trigonal BaRhO6I in P312, trigonal (at 10 GPa) was studied in TASK, where its m_e* equals 1.37 m0. Within hybrid DFT (HSE06), rhombohedral AgInS2 in R-3m, rhombohedral is found to have a calculated minimum direct band gap of 1.035 eV. In experiments on AgInS2 (I-42d), the band gap is 1.87 eV (300 K). Within DFT (r2SCAN), orthorhombic Nb4CN3 in Cmmm, orthorhombic is found to have a formation energy from the elements of -1.07 eV per atom. Within DFT-PBEsol, rhombohedral BaCoSe2O8 in R-3, rhombohedral (spins parallel) is found to have an average volume per atom of 13.4 Å³ per atom. Within DFT (r2SCAN), titanite-type CaGe2O5 in C2/c, monoclinic is found to have a m_e* of 0.35 m0. Within DFT-PBEsol, L10 CoPt (-0.5% uniaxial strain along [001]) is found to have a unit-cell edge length a of 2.660 Å, a c-axis length of 3.651 Å, a ρ of 16.33 g/cc, an average nearest-neighbour interatomic distance of 2.621 Å, a shortest Pt nearest-neighbour distance of 2.621 Å and a longest Pt–X distance (X = first-shell neighbor) of 2.660 Å. Measurements on unstrained CoPt (P4/mmm) find a = 2.691, c = 3.684 Å (diffraction). Measurements on unstrained CoPt (phase not stated) find a density of 15.7 g/cm³ (X-ray density). Within DFT-PBEsol, trigonal Mg2CdZnO4 in P3m1, trigonal (+1.2% biaxial strain in the (0001) plane) is found to have an orientationally averaged effective hole mass (harmonic average) of 0.922 m0, a strain energy of 1.610 meV per atom and a mean in-plane normal stress in the tension-positive convention of 1.752 GPa. hexagonal Mn3CdGe2 in P6/mmm, hexagonal was studied in DFT (LDA), where its net spin moment equals 0.90 μ_B/atom.